First-principles data

compound & symmetry & functional & remark & result & expt. \\
\hline
B1 K1 O2 & #167 & SCAN & - & cell length a 12.722 Å; unit-cell parameter c 7.167 Å & a = 12.77, c = 7.35 Å \\
ferroelectric NaNO2 & - & r2SCAN+rVV10 & - & cell length a 3.426 Å; unit-cell parameter b 5.375 Å; unit-cell parameter c 5.473 Å & a = 3.642, b = 5.375, c = 5.653 Å (diffraction, on the paper's own axes) \\
Cu2 O2 Pb1 & #15 & HSEsol & - & cell length a 8.129 Å; unit-cell parameter b 8.276 Å; unit-cell parameter c 5.942 Å; interaxial angle β 132.61 deg & a = 8.223, b = 8.289, c = 6.015 Å (diffraction, on the paper's own axes) \\
chalcopyrite ZnSnAs2 & #122 & PBE & - & cell length a 5.941 Å; unit-cell parameter c 11.932 Å & a = 5.851, c = 11.704 Å (chalcopyrite, 298 K) \\
Bi2 Ga4 O9 & #55 & PBE & - & cell length a 8.058 Å; unit-cell parameter b 8.465 Å; unit-cell parameter c 6.000 Å & a = 7.93, b = 8.305, c = 5.898 Å (300 K, diffraction, on the paper's own axes) \\
orpiment (As2S3) & - & r2SCANh & - & cell length a 4.507 Å; unit-cell parameter b 10.114 Å; unit-cell parameter c 12.161 Å; interaxial angle β 111.32 deg & a = 4.22, b = 9.57, c = 11.46 Å (monoclinic layered orpiment, powder XRD, on the paper's own axes) \\
Bi2 Ca1 & #63 & LAK & - & cell length a 4.838 Å; unit-cell parameter b 17.708 Å; unit-cell parameter c 4.658 Å & a = 4.721, c = 4.619 Å (ZrSi2-type orthorhombic, 273 K, Cmcm setting, powder X-ray diffraction, on the paper's own axes) \\
GdC2 & I4/mmm & vdW-DF2 & - & cell length a 3.852 Å; unit-cell parameter c 6.384 Å & a = 3.718, c = 6.275 Å (diffraction) \\
Tl3TaS4 & I-43m & rVV10 & - & cell length a 7.751 Å & a = 7.67 Å (diffraction) \\
skutterudite RhSb3 & - & r²SCAN & - & cell length a 9.312 Å & a = 9.232 Å (CoAs3 type) \\
C2 K2 Mg1 O6 & #166 & rVV10 & - & cell length a 5.185 Å; unit-cell parameter c 17.160 Å & a = 5.155, c = 17.31 Å (298 K, synchrotron powder XRD) \\
pyrite-type RuS2 & #205 & PBEsol & - & cell length a 5.580 Å & a = 5.6 Å (pyrite, 298 K, X-ray diffraction) \\
γ-Si3N4 & Fd-3m & revPBE & - & cell length a 7.819 Å & a = 7.738 Å (spinel-type high-pressure modification) \\
Fe2P-type Pt2Ge & - & HSEsol & - & cell length a 6.643 Å; unit-cell parameter c 3.517 Å & a = 6.683, c = 3.527 Å (Fe2P type) \\
SnF4 & I4/mmm & r²SCAN & - & cell length a 4.082 Å; unit-cell parameter c 7.868 Å & a = 4.048, c = 7.93 Å (SnF4 type) \\
cubic BaZrO3 & - & r2SCAN+D4 & - & cell length a 4.198 Å & a = 4.18 Å (perovskite) \\
Ga1 S9 Sb1 Tb4 & #41 & PBE0 & - & cell length a 13.509 Å; unit-cell parameter b 13.873 Å; unit-cell parameter c 14.150 Å & a = 13.53, b = 13.85, c = 14.05 Å (293 K, diffraction, on the paper's own axes) \\
Ru2 Si1 Ti1 & #225 & r2SCANh & - & cell length a 5.941 Å & a = 5.96 Å (L2_1, powder, XRD Rietveld refinement) \\
Cd1 Cs1 Se3 Tb1 & #63 & AM05 & - & cell length a 4.254 Å; unit-cell parameter b 16.184 Å; unit-cell parameter c 11.044 Å & a = 4.261, b = 15.832, c = 11.11 Å (153 K, diffraction, on the paper's own axes) \\
B2 IrAl & #221 & r2SCAN+D4 & - & cell length a 2.984 Å & a = 2.987 Å (B2, Ir-rich, nominal 49 at.% Al, powder metallurgy alloy, XRD) \\
C2 Co1 Lu1 & #38 & LDA & - & cell length a 3.355 Å; unit-cell parameter b 4.412 Å; unit-cell parameter c 5.807 Å & a = 3.423, b = 4.489, c = 5.992 Å (orthorhombic CeNiC2-type, 298 K, Amm2 setting, single crystal XRD, on the paper's own axes) \\
Cl7 Nb3 Se5 & #11 & B3LYP & it relaxed far from the starting structure & cell length a 12.745 Å; unit-cell parameter b 12.789 Å; unit-cell parameter c 11.066 Å; interaxial angle β 83.04 deg & - \\
antifluorite Mg2Pb & - & r²SCAN & - & cell length a 6.828 Å & a = 6.836 Å (antifluorite, 298 K) \\
As2O5 & P212121 & revPBE+D3 & - & cell length a 4.693 Å; unit-cell parameter b 8.472 Å; unit-cell parameter c 8.773 Å & a = 4.626, b = 8.45, c = 8.646 Å (diffraction, on the paper's own axes) \\